DFT results

## KLaHf2O6(100) surface in Imm2, No. 44, t_film = 11.7 Å
r2SCAN results
calculated smallest direct gap: 4.278 eV

## In2GaAlP4 in P3m1, (11-20) surface, 10.1 Å film
PBEsol results
calculated smallest direct gap: 1.552 eV

## ordered MoS0.5SeTe0.5 in P21/m, No. 11, isolated sheet, 2-layer slab
HSE06@PBE results
calculated smallest direct gap: 1.873 eV

## rock-salt AgCl(001) surface in Fm-3m, No. 225, t_film = 8.2 Å
r2SCAN results
calculated smallest direct gap: 3.113 eV
measured: bulk AgCl (Fm-3m): smallest direct gap 5.1 eV (roughly, at an unstated temperature, from the absorption edge)

## Hf3SSe5 in R3, No. 146
LDA results
calculated smallest direct gap: 1.153 eV

## CdCl2 in R-3m, No. 166, isolated sheet, 5-layer slab
LDA (VWN) results
calculated smallest direct gap: 3.273 eV
measured: bulk CdCl2 (R-3m): band gap 6.4 eV (single crystal, near-normal-incidence reflectance)

## CoSBr in Pmmn
r2SCAN results
remark: doubtful: the gap is so narrow that the bands may be crossed or inverted
calculated smallest direct gap: 0.202 eV

## MgCd2Te3(11-20) surface in P3m1, No. 156, t_film = 7.0 Å
HSE06@PBE results
calculated smallest direct gap: 2.403 eV

## Ge4Si in C2/m, (100) surface, 11.4 Å film, hydrogen-capped
HSE06@PBE results
calculated smallest direct gap: 1.758 eV
measured: Si0.2Ge0.8 (hexagonal (lonsdaleite, 2H) random alloy, P63/mmc): band gap 0.57 eV (nanostructure, 4 K, photoluminescence)

## In3PAsSb in Imm2, No. 44
r2SCAN+rVV10 results
remark: doubtful: the gap is so narrow that the bands may be crossed or inverted
calculated smallest direct gap: 0.137 eV

## LiInO2(11-20) surface in R-3m, No. 166, t_film = 9.5 Å
PBE0@PBE results
calculated smallest direct gap: 3.892 eV

## wurtzite AlAs in P63mc, (10-10) surface, 6.9 Å film
LAK results
calculated smallest direct gap: 2.477 eV
measured: bulk AlAs (zincblende, F-43m): smallest direct gap 3.02 eV (300 K, earlier measurement quoted from literature)

## CsCl-type CsI(110) surface, t_film = 6.6 Å
HSE06 results
calculated smallest direct gap: 4.319 eV
measured: bulk CsI (B2 (CsCl-type), Pm-3m): band gap 6.3 eV

## scotlandite (PbSO3), (010)-oriented surface, t_film = 8.0 Å
r2SCAN results
calculated smallest direct gap: 2.979 eV

## Ga3P3H2 in R3m, No. 160, isolated sheet, 2-layer slab
r2SCAN+D3(BJ) results
calculated smallest direct gap: 0.762 eV

## ordered Ge0.5Si0.5O2 in C2221, No. 20
PBEsol results
calculated smallest direct gap: 4.152 eV

## CuPt-ordered In0.5Ga0.5P
PBE0@PBE results
calculated smallest direct gap: 2.101 eV
measured: band gap 1.8 eV (spontaneously ordered sample, approximate value)

## wurtzite Si0.5Ge0.5(10-10) surface, H-terminated 6.8 Å slab
PBE results
calculated smallest direct gap: 1.072 eV

## HfPtS2Se2(110) surface in Imm2, No. 44, t_film = 5.3 Å
HSE06+D3(BJ)-ATM results
calculated smallest direct gap: 0.916 eV

## YScInN3(11-20) surface in P3m1, No. 156, t_film = 6.7 Å
HSE06 results
calculated smallest direct gap: 1.798 eV

## SnPtS4 in P2/m, sheet, 1 layer
PBE results
calculated smallest direct gap: 1.740 eV

## InGaAsSb in P3m1, (11-20) surface, 6.6 Å film
PBE results
calculated smallest direct gap: 0.844 eV

## ordered In0.5Al0.5P0.5As0.5(11-20) surface in R3m, No. 160, t_film = 8.1 Å
HSE06@PBE results
calculated smallest direct gap: 2.213 eV

## Y3In2N5 in R-3m, (11-20) surface, 6.9 Å film
HSE06 results
calculated smallest direct gap: 1.408 eV